| crystal | symmetry | case | method | remark | E_vac − E_VBM [eV] | measured |
|---|---|---|---|---|---|---|
| In2NP | R3m, rhombohedral | (11-20) slab, 5.7 Å film | DFT-PBEsol | - | 5.02 | - |
| KCaCO3F | - | film, in (11-20) orientation,, about 8 Å thick, with S for the outermost O | PBE+D4 | - | 5.53 | - |
| GeSi5 | Imm2, orthorhombic | (100) slab, 3.9 Å film, hydrogen-capped | DFT-PBEsol | - | 5.04 | - |
| SiO2 | Cc, monoclinic | (010) slab, 13.1 Å film | DFT-PBEsol | - | 6.53 | SiO2 (amorphous): ionisation energy = 9.4 eV |
| Ga2AlSb3 | Imm2, orthorhombic | (100) slab, 8.8 Å film | HSEsol | - | 5.10 | - |
| SiCO4 | Cc | (010) surface, 3.9 Å film | PBE0@PBE | - | 10.00 | - |
| NaYAsBr | R3m | (11-20) surface, 16.5 Å film | r2SCAN+rVV10 | - | 4.36 | - |
| Y2ScAlO6 | - | (11-20) film, about 8 Å thick, with Se for the outermost O | DFT-r2SCAN | - | 7.06 | - |
| wurtzite GaP | P6_3mc, hexagonal | (11-20) slab, 9.7 Å film | MS2 | - | 5.72 | GaP (F-43m): ionisation energy = 6.01 eV |
| LaSH | P4/nmm, tetragonal | (100) slab, 4.1 Å film | r2SCAN+SOC | - | 5.58 | - |
| MoO3-II | P2_1/m, monoclinic | 2D slab, 1 layer | HSE06@PBE | - | 9.57 | MoO3 (Pnma): ionisation energy = 9.5 eV |
| In2WO6 | P4_2/mnm, tetragonal | (001) slab, 4.8 Å film | DFT-r2SCAN | - | 5.39 | - |
| 2H-WS2 | - | 2D slab, 1 layer | r2SCAN+rVV10 | - | 5.92 | WS2 (R3m): ionisation energy = 5.74 eV (film, 1 layer) |
| 3R-MoS2 | R3m | sheet, 2 layers | rVV10 | doubtful | 5.58 | MoS2 (2H monolayer, P63/mmc): ionisation energy = 6.02 eV (monolayer, UPS) |
| Ga3PAsSb | P3m1, trigonal | (11-20) slab, 8.1 Å film | DFT-PBEsol | - | 4.88 | - |
| Cd5S3Se2 | R3m, rhombohedral | (11-20) slab, 4.2 Å film | DFT-PBEsol | - | 5.85 | - |
| LiI | Fm-3m, cubic | (110) slab, 8.5 Å film | DFT-PBE | - | 6.00 | LiI (Fm-3m): ionisation energy = 7.3 eV (photoemission threshold) |
| AuInSe2 | R3m, rhombohedral | (11-20) slab, 6.5 Å film | DFT-PBEsol | - | 4.96 | - |
| InAlO3 | R3c, rhombohedral | (11-20) slab, 10.3 Å film | PBEsol+D3 | - | 6.66 | - |
| BiSbSeTe2 | - | neutral Sb_{Bi} in a sheet, 35-atom cell | WC | - | 5.23 | - |
| LiOH | - | 2D slab | DFT-PBE | - | 5.11 | - |
| alpha-CsHF2 | I4/mcm, tetragonal | (100) slab, 6.1 Å film | DFT-PBEsol | - | 7.62 | - |
| HfTiO4 | Pmma | (100) surface, 7.8 Å film | DFT-r2SCAN | - | 7.05 | - |
| GeSiO4 | P2_1/c, monoclinic | (001) slab, 9.3 Å film | PBEsol+D3(BJ) | - | 7.17 | - |